HSE06 predicts that L12 TiNi$_{3}$ has a theoretical E$_{g}$ of 0.00 eV.
B1WC gives PbSb$_{2}$SnO$_{6}$ (R3, no. 146) a theoretical E$_{g}$ of 3.13 eV.
HSE06 predicts that CsK$_{3}$AuCl$_{3}$ (Pm$\bar{3}$m, no. 221) (biaxially strained by +1.5% in the (111) plane) has a theoretical E$_{g}$ of 4.45 eV.
M06-SX predicts that Ba$_{2}$MgPd (R3m, no. 160) has a theoretical E$_{g}$ of 0.00 eV.
r2SCAN-L predicts that CdSnN2 (I-42d) (on the lattice of CdGeN2) (remark: doubtful: the gap is so narrow that the bands may be crossed or inverted) has a theoretical E$_{g}$ of 0.06 eV.
MGGAC gives CaCu$_{2}$Sn$_{2}$ (C2/m, no. 12) a theoretical E$_{g}$ of 0.00 eV.
ωB97X gives ilmenite-type MgGeO$_{3}$ (biaxially strained by -3% in the (10$\bar{1}$0) plane) a theoretical E$_{g}$ of 11.50 eV. Experiment gives unstrained MgGeO3 (Pbca) an optical gap of 5.68 eV (polycrystal, 295 K, diffuse reflectance).
RS-DDH gives InTaO$_{4}$ (Cmmm, no. 65) a theoretical E$_{g}$ of 4.58 eV.
PBEsol+D3(BJ) gives AgAlO2 (Pna21) (+3% uniaxial strain along [001]) a theoretical E$_{g}$ of 0.76 eV. In experiments on unstrained AgAlO2 (Pna21), the band gap is 2.83 eV.
LDA predicts that Ca4MgAg (P4/mmm) has a theoretical E$_{g}$ of 0.00 eV.
BEEF-vdW gives Ta$_{2}$VN$_{3}$ (P6$_{3}$/mmc, no. 194) a theoretical E$_{g}$ of 0.00 eV.
HSE06 predicts that ordered Mg$_{0.5}$Hg$_{0.5}$O (R$\bar{3}$m, no. 166) (+2% axial strain in the [1$\bar{1}$00] direction) has a theoretical E$_{g}$ of 3.21 eV.
GW (G0W0@HSE06) gives Sc2S2Te (Immm) (+1.5% biaxial strain in the (100) plane) a theoretical E$_{g}$ of 2.07 eV.
HSE03+SOC predicts that Sc$_{2}$GeMoO$_{8}$ (I$\bar{4}$, no. 82) has a theoretical E$_{g}$ of 3.50 eV.
rev-vdW-DF2 gives LiGaSe2 (I-42d) a theoretical E$_{g}$ of 1.87 eV. Measurements on it find a band gap of 3.4 eV (powder, optical band gap).
mBJ predicts that ordered Cd$_{0.75}$Hg$_{0.25}$S (P$\bar{4}$3m, no. 215) has a theoretical E$_{g}$ of 2.01 eV.